Calculated properties

Formula, Symmetry, Case, Method, Remark, Result, lab value
TaGeP, P4/nmm, -, hybrid DFT (HSE06), -, second-order elastic constant C33 440.7 GPa; second-order elastic constant C44 101.7 GPa; isotropic Poisson ratio (VRH) 0.221; polycrystalline longitudinal sound velocity 5.852 km/s; S-wave velocity of the polycrystalline material 3.503 km/s; Debye temperature from elastic constants 460.2 K, -
AgCd₂GaSeS₃, Cm, -, DFT (PBEsol), doubtful, average ε∞ 7.400; orientationally averaged refractive index in the long-wavelength limit 2.720, -
Li₂Mg₂TlGaO₆, C2, +0.75% biaxial strain in the (001) plane, DFT (PBEsol), -, energy relative to the unstrained structure 0.966 meV/atom; average in-plane stress (σxx + σyy)/2 (tensile > 0) 2.052 GPa, -
LaYInGa, P4mm, -, MACE-MPA-0 (machine-learned potential), -, formation enthalpy -0.6 eV per atom, -
Pd7In, I4/mmm, -, AM05, -, density of electronic states g(E) within roughly 0.2 eV on either side of the Fermi level 1.266 states/eV per atom, -
GePb₂Te₃, P3̄m1, -, optB88-vdW, -, frequency of the lowest Γ-point optical mode (negative values denote imaginary frequencies) -49.33 1/cm, -
NaLuTe2, R-3m, -, PET-OMat-S (machine-learned potential), -, formation enthalpy -1.3 eV per atom, -
CsPbTlCl₆, P312, -1% biaxial strain in the (11-20) plane, mBEEF, -, V/N 38 Å³ per atom, -
LiBiOSe, P4/nmm, -1.5% biaxial strain in the (001) plane, r²SCAN+D3(BJ), -, calculated band gap Eg 1.8 eV, -
Na2Tl2Se5S, Cm, -, PET-MAD-S 1.6 (machine-learned potential), doubtful: it relaxed to a cell whose proportions differ from the given one's by over 8%, incompressibility 18 GPa, -
ordered Mg₀.₂₅Zn₀.₇₅GeO₃, C2, -, DFT (r2SCAN), -, highest Γ-point phonon frequency of the simulation cell 836.9 1/cm; alloy formation enthalpy from the C2/c parent compounds MgGeO₃ and ZnGeO₃ -1.556 meV/atom, -
wurtzite CdS, P6₃mc, +1% uniaxial strain along [0001], SCAN, -, V/N 25 Å³ per atom, unstrained CdS (P63mc): volume = 25.12 Å³/atom (diffraction)
ordered Mg₀.₅Hg₁.₅La, P4/mmm, -, PET-OMAD-S (machine-learned potential), without LO-TO splitting, highest-frequency Γ mode without LO–TO splitting 175 1/cm, -
ordered PbSn₂Se₂.₅Te₀.₅, P3m1, -, DFT (r2SCAN), -, formation enthalpy -0.5 eV per atom, -
Cu, R-3m, -, GFN1-xTB (tight binding), -, V/N 14 Å³ per atom, Cu (Fm-3m): volume = 11.81 Å³/atom (diffraction)
Zr₂MoAu, Fm3̄m, -, WC, -, density of electronic states g(E) within roughly 0.2 eV on either side of the Fermi level 0.798 states/eV per atom; ⟨vF⟩ 3.984 10⁵ m/s, -
ordered Mg₀.₅Hg₀.₅S₀.₂₅Se₀.₇₅, P3m1, -, vdW-DF3-opt1, -, V/N 27 Å³ per atom, -
NaAlAsH, P6₃mc, -2% uniaxial strain along [11-20], DFT (PBEsol), -, εs 11, -
Ca₃Ti₂O₇, I4/mmm, -, mBJ, -, calculated lowest direct band-gap energy E_dir 3.409 eV, "Ca3Ti2O7 (Cmc21): band gap = 3.94 eV (single crystal, 300 K, optical absorption)"
MgVPO₂F₈, Cm, -, PET-OMat-S+D3(BJ) (machine-learned potential), doubtful: the cell is unstable against strain in DFT, isotropic shear modulus μ (Hill approximation) 14.08 GPa; modulus of elasticity (Hill average) 35.15 GPa; isotropic Poisson ratio (VRH) 0.248, -
CGe₂Si₅, P3m1, -, PET-OMat-S (machine-learned potential), without LO-TO splitting, highest-frequency Γ mode without LO–TO splitting 606 1/cm, -
SrCr₂F₆, P3̄1m, -, DFT (PBEsol), -, max. atomic spin moment ms 3.376 μ_B, -
TiNiSb, P6₃mc, -, DFT (PBEsol), without LO-TO splitting, highest-frequency Γ mode without LO–TO splitting 239 1/cm, -
Sc₃C₂, C2/m, -, DFT (r2SCAN), -, calculated band gap Eg 0.0 eV, -
RuCuAl2, P63mc, -, DFT (PBEsol), doubtful, density of electronic states g(E) within roughly 0.2 eV on either side of the Fermi level 0.449 states/eV per atom, -
NaSbSe3, C2/m, on the lattice of NaPSe3, SCAN, -, calculated band gap Eg 0.9 eV, -
ordered Ca₀.₂₅Sr₀.₇₅S, P4/mmm, +1.5% biaxial strain in the (100) plane, DFT (r2SCAN), without LO-TO splitting, highest-frequency Γ mode without LO–TO splitting 271 1/cm, -
Pd₂P₄SO₁₁, P2, -, hybrid DFT (HSE06), -, harmonic mean of the directional hole effective masses 5.988 m0, -
Nb4InC2Te, P-6m2, -, SevenNet-l3i5 (machine-learned potential), -, second-order elastic constant C44 44.76 GPa; isotropic Poisson ratio (VRH) 0.336; polycrystalline longitudinal sound velocity 5.015 km/s; S-wave velocity of the polycrystalline material 2.494 km/s; Debye temperature from elastic constants 327.5 K, -
Hf3TiC2N2, Pmm2, -, DFT (PBEsol), -, formation enthalpy -1.5 eV per atom, -
TiNbGaAl, Pmmm, -, DFT (r2SCAN), -, V/N 16 Å³ per atom, -
SiGe₄C, P3m1, +1.5% uniaxial strain along [1-100], OFR2, -, density of electronic states g(E) within roughly 0.2 eV on either side of the Fermi level 0.078 states/eV per atom, -